DFT results

[r2SCAN+SOC] C8H8Br4 in No. 14, pressurized to 2 GPa (remark: doubtful): electron effective mass m* = 2.10 m0
[rVV10] C4H5NO4S in P-1, +2% biaxial strain in the (100) plane: atomic volume = 10.1 Å3/atom; vs experimental value: unstrained C4H5NO4S (P-1): volume = 10.29 Å³/atom (150 K, diffraction)
[PBEsol+D3] davemaoite (CaSiO3) in No. 221, uniaxial strain ∥ [001]: -1.5%: directionally averaged hole effective mass (harmonic mean) = 0.863 m0, E_strain = 2.090 meV/atom, σ (uniaxial, tension positive) = -5.027 GPa
[DFT (PBEsol)] MnCu4ZnAlGa in No. 123: magnetization M = 0.40 Bohr magnetons per atom
[r2SCAN meta-GGA] ordered InSe1.25S0.75 in No. 8, 44% unlike-species pairs, Cm ordering (remark: doubtful: it includes the strain energy of another functional's geometry): enthalpy of formation = -0.52 eV atom⁻¹
[HSE06+D3] Al6Te2Se3S in No. 156, biaxially strained by -1% in the (0001) plane: atomic volume = 26.3 Å3/atom
[PET-OMAD-S (machine-learned potential)] Y3In3ZrTe8 in No. 166: C44 = 27.84 GPa, νH = 0.182, longitudinal wave velocity of the polycrystalline aggregate = 3.110 km/s, transverse sound velocity vt of the polycrystalline aggregate = 1.938 km/s, Debye characteristic temperature from elastic data = 198.9 K
[v2-sregTM] Co3Cu2Pd2Ni in No. 115: magnetization M = 0.84 Bohr magnetons per atom
[DFT (PBEsol)] Hf2SnGeO8 in Cmmm (remark: without LO-TO splitting): highest optical phonon frequency at Γ = 781 1/cm
[HSE06 hybrid DFT] Ag2Li2TiS4 in No. 121: atomic volume = 21.3 Å3/atom
[HSE06 hybrid DFT] Mg3V2Se8 in R-3m: atomic volume = 25.1 Å3/atom
[AM05] NaAgI6 in No. 2 (remark: doubtful: it relaxed to a cell whose proportions differ from the given one's by over 8%): electron effective mass m* = 0.83 m0